1. zinc sulfide ZnS (P6$_{3}$mc), at 10 gigapascals: r2SCAN calculated smallest valence-to-conduction band gap at the same k-point 3.218 eV [observed: ZnS (β, F-43m) at ambient pressure: band gap = 3.6 eV (0 K)]
2. CaY$_{2}$Pt$_{3}$ intermetallic (P4/mmm): vdW-DF2 (remark: doubtful: it includes the strain energy of another functional's geometry) formation energy from the elements -1.33 eV atom⁻¹
3. beta-MoGe$_{2}$ (I4/mmm), under uniaxial strain of -1.5% in the [100] direction: vdW-DF-cx atomic volume 15.1 A^3/atom [observed: unstrained MoGe2 (Pnma): volume = 15.65 Å³/atom (diffraction)]
4. molybdenum selenide MoSe$_{2}$ (P-6m2): PBEsol hole effective mass m$_{h}$* harmonically averaged over directions 1.327 m_0, median of the energy distribution of optical transitions 3.822 eV [observed: MoSe2 (phase not stated): hole mass = 0.67 m_e (monolayer, spin-resolved, lighter of two spin-split valence bands)]
5. magnesium silver tin sulfide MgAg$_{2}$SnS$_{4}$ (P-42m): PBEsol CBM effective mass 0.12 m_0
6. tantalum oxide Ta$_{2}$O$_{5}$ (P-1): HSE06+D3 CBM effective mass 0.80 m_0
7. trirutile-type MgBi$_{2}$O$_{6}$: r2SCAN+rVV10 median of the energy distribution of optical transitions 4.891 eV
8. C$_{10}$H$_{4}$N$_{2}$S$_{2}$ (P-1): r2SCAN+D3(BJ) (remark: doubtful) CBM effective mass 2.08 m_0
9. lithium yttrium antimonide Li$_{3}$YSb$_{2}$ (P-3m1): PET-OMat-S (machine-learned potential) atomic volume 21.3 A^3/atom
10. Pb$_{2}$Cr$_{3}$As$_{2}$O$_{2}$ (I-4m2), under biaxial strain of -3% in the (001) plane: PBEsol strain along the (001) plane normal 8.325 %
11. thallium nickel scandium fluoride TlNiScF$_{6}$ (P312): CHGNet 0.3.0 (machine-learned potential) lowest Γ-point phonon frequency excluding acoustic modes (imaginary reported as negative) 30.85 cm^-1
12. BaAg$_{2}$C$_{2}$O$_{6}$ (P-3), using the PbAg$_{2}$C$_{2}$O$_{6}$ cell parameters: r2SCAN+rVV10 CBM effective mass 0.68 m_0
13. Ta2Ag9Ni (P4/mmm): r2SCAN mean density of states in a window of roughly ±0.4 eV centred on E$_{F}$ 0.785 states/eV per atom, spin polarisation of the electronic states near the Fermi level 13.45 %
14. FeAu intermetallic (R-3m): r2SCAN net magnetization 1.52 Bohr magnetons per atom
15. Mn$_{2}$VGa$_{3}$ intermetallic (P4/mmm): PBEsol atomic volume 13.1 A^3/atom
16. HfTiSnS6 (R-3), R-3 order with 0% unlike pairs: TM (remark: doubtful: it includes the strain energy of another functional's geometry) formation energy from the elements -1.15 eV atom⁻¹
17. C$_{4}$H$_{4}$N$_{6}$S$_{2}$ (C2/c): r2SCAN+D3(BJ) atomic volume 11.4 A^3/atom [observed: volume = 11.82 Å³/atom (293 K, diffraction)]
18. Sc$_{3}$Co$_{2}$Ag$_{3}$ intermetallic (P-62m): HSE06 second-order elastic constant C$_{33}$ 153.2 GPa, second-order elastic constant C$_{44}$ 37.81 GPa, ν$_{VRH}$ 0.318, longitudinal wave speed c$_{L}$ in a polycrystal 4.679 km s⁻¹, transverse wave speed c$_{T}$ in a polycrystalline solid 2.418 km s⁻¹, Debye temperature Θ$_{D}$ from the average sound velocity 312.3 K
19. C$_{5}$H$_{4}$N$_{2}$O$_{2}$ (P2$_{1}$/m): HSE12s CBM effective mass 2.60 m_0
20. SrNb2O6 (P-31m), at 7.5 GPa: r2SCAN cell length a 5.273 Å, c 5.008 Å, theoretical density 5.088 g/cc, ⟨d$_{NN}$⟩ 2.028 Å, average nearest-neighbor distance at the 6-coordinate Nb site 1.973 Å [observed: SrNb2O6 (monoclinic, P21/c) at ambient pressure: density = 5.11 g/cm³ (298 K)]
21. tantalum selenide TaSe$_{5}$ (Cmcm), under biaxial strain of -1% in the (100) plane: HSEsol mean density of states in a window of roughly ±0.4 eV centred on E$_{F}$ 0.271 states/eV per atom
22. Pb$_{2}$CSn (Ama2): r2SCAN formation energy from the elements 0.71 eV atom⁻¹
23. cubic Si$_{3}$N$_{4}$, under uniaxial strain of -0.8% in the [110] direction: r2SCAN atomic volume 8.2 A^3/atom [observed: unstrained Si3N4 (P63/m): volume = 10.39 Å³/atom (150 K, diffraction)]
24. vanadium titanium molybdenum sulfide V$_{2}$TiMoS$_{8}$ (Pmm2): rVV10 lowest Γ-point phonon frequency excluding acoustic modes (imaginary reported as negative) 26.11 cm^-1
25. Ta3N5 (Cmcm), -0.5% biaxial strain in the (100) plane: r2SCAN CBM effective mass 0.44 m_0
26. Fe$_{3}$PtNi$_{2}$ intermetallic (Cmmm), +1.2% shear deformation between [001] and [100]: AM05 calculated band gap 0.00 eV
27. Sn6GeSi3 (R3m), +1.5% biaxial strain in the (0001) plane: PBEsol strain energy 3.658 meV per atom, average in-plane normal stress (+ tensile, − compressive) 1.467 GPa
28. monoclinic Ba$_{2}$BiTaO$_{6}$, under uniaxial strain of +1% in the [100] direction: PBEsol static dielectric constant κ 74.5
29. SiH$_{3}$Cl (Cmc2$_{1}$): vdW-DF atomic volume 17.0 A^3/atom
30. zirconium telluride ZrTe$_{3}$ (Cmcm), at 4.5 gigapascals: vdW-DF mean density of states in a window of roughly ±0.2 eV centred on E$_{F}$ 0.316 states/eV per atom
31. ytterbium ruthenium oxide YbRuO$_{3}$ (Pnma): r2SCAN atomic volume 11.3 A^3/atom
32. MgZn$_{3}$S$_{2}$Se$_{2}$ (Cmm2): HSE06 calculated smallest valence-to-conduction band gap at the same k-point 2.984 eV, hole effective mass m$_{h}$* harmonically averaged over directions 0.434 m_0